Task: estimate the DFT-LDA result for K5CuSb2 (No. 166).
Answer: volume per atom 32.7 A^3/atom

Q: What does GGA-PBEsol give for TiPt3Si3Ge (No. 6) (+2% uniaxial deformation along [010])?
A: The cell parameter a is 5.551 Å, the b-axis lattice constant is 3.640 Å, the lattice constant c is 6.125 Å, the ρ is 10.60 g/cm^3, the average nearest-neighbor distance is 2.448 Å and the shortest Ti–neighbor distance in the first coordination shell is 2.518 Å.

Q: What does GGA-PBEsol give for TiNb (No. 65)?
A: The E_form is 0.03 eV/atom.

Q: What does DFT-LDA give for RuCrN2 (No. 156) (keeping the RuWN2 lattice)?
A: The near-Fermi-level density of states (DOS, window half-width ≈ 0.2 eV) is 0.768 states/eV per atom, the degree of spin polarisation around EF is -3.74 % and the largest local magnetic moment (spin contribution) is 0.709 μB.

Q: What does GGA-PBEsol give for TaW (Cmmm) (-3% uniaxial strain along [010])?
A: The softest optical mode frequency at q = 0 (negative if unstable) is 132.5 cm^-1.

Task: estimate the GGA-PBEsol result for HfNb3O8 (Immm).
Answer: calculated band gap 0.00 eV

Q: What does GLLB-SC give for rock-salt NaBr (Fm-3m)?
A: The CBM effective mass is 0.37 m_0.

Task: estimate the GGA-PBEsol result for TaNbCN (R3m) (+2% biaxial strain in the (0001) plane).
Answer: cell parameter a 3.188 Å, lattice constant c 15.13 Å, ρ 11.22 g/cm^3, average nearest-neighbor distance 2.198 Å, shortest Ta–neighbor distance in the first coordination shell 2.173 Å and distance from Ta to its farthest first-shell neighbor 2.261 Å

Q: What does PBE+D3(BJ) give for orthorhombic BaI2 ((001)-plane biaxial strain: +4.5%)?
A: The calculated direct band gap is 3.584 eV.

Q: What does PBE+SOC give for cubic diamond (C)?
A: The volume per atom is 5.8 A^3/atom.
Experimentally, it has a volume of 5.67 Å³/atom (283 K, diffraction).

Task: estimate the GGA-PBEsol result for CdZn3S3Se (No. 160) ((0001)-plane biaxial strain: +3%).
Answer: elastic strain energy 14.97 meV atom⁻¹ and average in-plane stress (tensile positive) 3.780 GPa

Q: What does PET-MAD-S 1.6+D3(BJ) (machine-learned potential) give for B3 BeSe?
A: The volume per atom is 16.9 A^3/atom.

Q: What does PET-OMat-S (machine-learned potential) give for Hf2ZrWN4 (No. 65)?
A: The softest optical mode frequency at q = 0 (negative if unstable) is -106.2 cm^-1.

Q: What does MACE-MPA-0 (machine-learned potential) give for cubic perovskite CsHgCl3 (+1.5% uniaxial deformation along [110]) (remark: without LO-TO splitting)?
A: The highest Γ-point phonon frequency is 192 cm^-1.

Q: What does PET-OMat-S (machine-learned potential) give for TiWN (No. 156)?
A: The C44 is 92.26 GPa, the ν (Hill average) is 0.297, the polycrystalline longitudinal elastic wave velocity vl is 5.897 km s⁻¹, the S-wave velocity of the polycrystalline material is 3.167 km s⁻¹ and the Debye temperature from elastic wave velocities is 456.6 K.

Q: What does GGA-PBEsol give for PbSiGe2 (No. 156)?
A: The volume per atom is 26.0 A^3/atom.

Q: What does GGA-PBEsol give for Y2In3N5 (R-3m) (remark: doubtful)?
A: The harmonic average of the effective mass of holes over crystal directions is 0.691 m_0.

Q: What does GGA-PBE give for MgZn2-type W2Ni3Si (-1.5% uniaxial deformation along [0001])?
A: The average transverse strain is 0.415 %.

Task: estimate the r²SCAN result for NaLiTa2O4 (No. 164).
Answer: calculated band gap 1.82 eV

Q: What does r²SCAN give for KScHf2O6 (No. 38) (under 10 GPa)?
A: The cell parameter a is 8.027 Å, the b-axis lattice constant is 5.564 Å, the lattice constant c is 5.756 Å, the ρ is 6.937 g/cm^3 and the average nearest-neighbor distance is 2.063 Å.

Q: What does rVV10 give for cubic BAs?
A: The volume per atom is 14.1 A^3/atom.
As measured, BAs (F-43m) has a volume of 13.63 Å³/atom (diffraction).

Task: estimate the MACE-MPA-0 (machine-learned potential) result for Ta2VN3 (P3) (remark: without LO-TO splitting).
Answer: highest Γ-point phonon frequency 576 cm^-1

Task: estimate the DFT-LDA result for ZrMoSiN (No. 160).
Answer: E_form -0.79 eV/atom

Task: estimate the DFT-LDA result for W2SiC (P4/mmm) (on the lattice of Ta2SiC).
Answer: near-Fermi-level density of states (DOS, window half-width ≈ 0.2 eV) 0.672 states/eV per atom and Fermi-surface average of vF 4.673 10⁵ m/s